DFT results

Within optB88-vdW, PtGeSe2Te2 [P-1] is found to have a theoretical band gap of 0.00 eV.
Within WC, Cu3Ag [I4/mmm] is found to have a theoretical band gap of 0.00 eV.
Cl (elemental chlorine) [Cmce] (at 4 GPa) was studied in LDA (VWN), where its theoretical band gap equals 2.40 eV.
Within HISS+SOC, Ca2PtB [R3m] is found to have a theoretical band gap of 0.00 eV.
Within HSE, SrCdO2 [Pnma] is found to have a theoretical band gap of 2.02 eV.
Within DD-r²SCANH, alpha-gallium mononitride is found to have a theoretical band gap of 3.54 eV. Experiment gives it a band gap of 3.4 eV (wurtzite, optical).
Ag2CuAsSe4 [I-4] was studied in HSEsol, where its theoretical band gap equals 0.54 eV.
Within evGW0@r²SCAN, CsMgCl3 (caesium magnesium chloride) [Pm-3m] (on the lattice of CsCdCl3) is found to have a theoretical band gap of 7.03 eV. As measured, unstrained CsMgCl3 (P63/mmc) has a band gap of 8.5 eV.